Calculated properties

[r2SCAN] Zn3Mn (No. 221) (remark: not the ground state): net magnetic moment μ = 0.81 Bohr magnetons per atom
[PBEsol+U] Nd2NiO4 (No. 139) (remark: not the ground state): net magnetic moment μ = 0.96 Bohr magnetons per atom
[PBEsol] Cu2VN2Br (No. 187): net magnetic moment μ = 0.10 Bohr magnetons per atom
[PBEsol] ScCo6InN2 (No. 123): net magnetic moment μ = 0.53 Bohr magnetons per atom
[PBEsol] GdGa (Cmcm), -0.5% biaxial strain in the (001) plane: net magnetic moment μ = 3.75 Bohr magnetons per atom
[RPBE] FeCoNi (No. 156), +2.4% shear strain between [0001] and [1-100]: net magnetic moment μ = 1.63 Bohr magnetons per atom; vs expt.: unstrained Fe0.333Co0.333Ni0.333 (alloy, Fm-3m): saturation moment per atom 1.702 μB (5 K, SQUID magnetometry)
[r2SCAN] CdNi2O4 (No. 141): net magnetic moment μ = 0.29 Bohr magnetons per atom
[PBE] Hf9V3WAs (No. 194): net magnetic moment μ = 0.00 Bohr magnetons per atom